barium gallium tin selenide Ba4Ga4SnSe12 (space group P-421c) by PBE0 => formation energy -1.4 eV atom⁻¹
skutterudite As3Ir by vdW-DF-cx => formation energy -0.4 eV atom⁻¹
lanthanum telluride LaTe3 (space group Cmcm) by B3LYP (remark: it relaxed far from the starting structure) => formation energy -1.2 eV atom⁻¹
α-CW by DFT (LDA) => formation energy -0.3 eV atom⁻¹; vs observed: formation enthalpy -41 kJ/mol, or -0.21 eV/atom (simple hexagonal metal sublattice, 298 K)
MgO5Te2 (space group Pbcn) by DFT (LDA) => formation energy -1.8 eV atom⁻¹
BiPS4 (space group Ibca) by DFT-HSE06 => formation energy -0.3 eV atom⁻¹
AsSe3Tl3 (space group R3m) by BEEF-vdW => formation energy -0.4 eV atom⁻¹
γ-InSe (space group R3m) by r2SCANh => formation energy -0.7 eV atom⁻¹; vs observed: formation enthalpy -118 kJ/mol (rhombohedral, 298 K)
zinc-blende AlSb by rev-vdW-DF2 => formation energy -0.2 eV atom⁻¹; vs observed: formation enthalpy -50.2 kJ/mol (cubic, 298 K)
potassium tin sulfide K2Sn2S5 (space group C2/c) by DFT-PBEsol => formation energy -0.8 eV atom⁻¹
P-phase NaNbO3 by r2SCAN0 => formation energy -2.8 eV atom⁻¹; vs observed: formation enthalpy -1325 kJ/mol, or -2.747 eV/atom (rhombic, 298 K)
A15 AuZr3 by PBE0 => formation energy -0.3 eV atom⁻¹
BaNaO9P3 (space group P212121) by vdW-DF2 => formation energy -2.5 eV atom⁻¹
scheelite-type SrMoO4 (space group I41/a) by LAK => formation energy -2.9 eV atom⁻¹; vs observed: formation enthalpy -369.8 kcal/mol (298 K)
strontianite (CO3Sr) by r2SCAN+D4 => formation energy -2.5 eV atom⁻¹; vs observed: formation enthalpy -1220.1 kJ/mol (298 K)
cotunnite-type H2Sr by DFT-HSE06 => formation energy -0.6 eV atom⁻¹; vs observed: formation enthalpy -0.6229 eV/atom (298 K)
NaI (space group Fm-3m) by AM05 => formation energy -1.2 eV atom⁻¹; vs observed: formation enthalpy -288 kJ/mol (298 K)
praseodymium hydride PrH2 (space group Fm-3m) by rev-vdW-DF2 => formation energy -0.7 eV atom⁻¹; vs observed: formation enthalpy -208 kJ/mol
Na2O12Se4Zn3 (space group C2/c) by PBE0 => formation energy -1.2 eV atom⁻¹
FeSi-type OsSi (space group P213) by HSEsol => formation energy -0.5 eV atom⁻¹; vs observed: formation enthalpy -65.2 kJ/mol (298 K)
B6Ba2H4O13 (space group P21) by PBE+D3 => formation energy -2.3 eV atom⁻¹
europium indium phosphide Eu3In2P4 (space group Pnnm) by r2SCAN0 => formation energy -1.1 eV atom⁻¹
D023 ZrAl3 (space group I4/mmm) by DFT-HSE06 => formation energy -0.6 eV atom⁻¹; vs observed: formation enthalpy -196 kJ/mol (Knudsen effusion)
beta-K2SO4-type O4SeTl2 by r2SCAN+D3 (remark: D3 may have made this false) => formation energy -0.9 eV atom⁻¹; vs observed: formation enthalpy -151 kcal/mol (298 K)
rubidium copper zirconium selenide RbCuZrSe3 (space group Cmcm) by DFT-r2SCAN => formation energy -1.3 eV atom⁻¹
ThO2 (space group Fm-3m) by PBE0 => formation energy -4.1 eV atom⁻¹; vs observed: formation enthalpy -293.2 kcal/mol (face-centered cubic, 298 K)
Bi2Cl3Cs3I6 (space group P-3m1) by LAK => formation energy -1.3 eV atom⁻¹
ErAu2 intermetallic (space group I4/mmm) by RPBE => formation energy -0.9 eV atom⁻¹
BNaO8Si3 (space group P-1) by BLYP => formation energy -2.7 eV atom⁻¹
cesium cadmium telluride Cs2Cd3Te4 (space group Ibam) by r2SCANh => formation energy -0.9 eV atom⁻¹
vacancy-ordered double perovskite Cs2I6Te by PBE0 => formation energy -0.9 eV atom⁻¹
Mo2N (space group I41/amd) by rVV10 => formation energy -0.3 eV atom⁻¹; vs observed: formation enthalpy -81.9 kJ/mol (at 298 K, by combustion calorimetry)